Computed values

According to HSE06+D3, Ba2Sr2Cu2MgScO5TeSeF (P4/nmm) has a computed least direct gap of 2.47 eV and a density of 5.98 g/cm³.

At the HSE06 level, K2AcF5 (Cmcm) shows a computed least direct gap of 8.08 eV and a computed band gap with spin-orbit coupling of 7.90 eV.

Experiment gives K2Sn2O3 (rhombohedral, R-3m) a density of 3.98 g/cm³. At the HSE06 level, K2Sn2O3 (I213) shows a computed least direct gap of 1.95 eV, a computed band gap with spin-orbit coupling of 1.82 eV, a density of 4.05 g/cm³ and an energy above competing phases of -49 meV/atom.

At the r²SCANh level, MgCdSi2As4 (Pc) shows a computed least direct gap of 2.05 eV, a density of 4.33 g/cm³ and an energy above competing phases of 3 meV/atom.

According to HSE06, LiSr2Nb5O10 (Cmc21) has a computed least direct gap of 2.38 eV.

According to HSE06, Rb2K2OCl2 (I4/mmm) has a computed least direct gap of 2.13 eV.

According to HSE06+D3, Rb2LiAlAs2 (Cmce) has a computed least direct gap of 2.39 eV, a computed band gap with spin-orbit coupling of 2.23 eV, a density of 4.02 g/cm³ and an energy above competing phases of -63 meV/atom.

According to HSE06, Ba2O(O2) (C2/m) has a computed least direct gap of 3.96 eV and a computed band gap with spin-orbit coupling of 3.95 eV.

According to r²SCAN0, Cs3BS3 (R-3c) has a computed least direct gap of 4.04 eV, a computed band gap with spin-orbit coupling of 4.03 eV, a density of 3.23 g/cm³ and an energy above competing phases of 38 meV/atom.

According to HSE06, strontium lanthanum aluminate (Cmcm) has a computed least direct gap of 4.60 eV.

In experiments on TiSn2O4 (P42/mbc), the band gap is 1.5 eV (powder, surface photovoltage spectroscopy). At the HSE06 level, TiSn2O4 (P42/mbc) shows a computed least direct gap of 2.09 eV, a computed band gap with spin-orbit coupling of 2.05 eV, a density of 5.38 g/cm³ and an energy above competing phases of 34 meV/atom.

In the lab, NaSbO3 (R-3) shows a band gap of 3.6 eV (ilmenite). At the HSE06 level, ilmenite sodium antimonate shows a computed least direct gap of 4.86 eV and a computed band gap with spin-orbit coupling of 4.69 eV.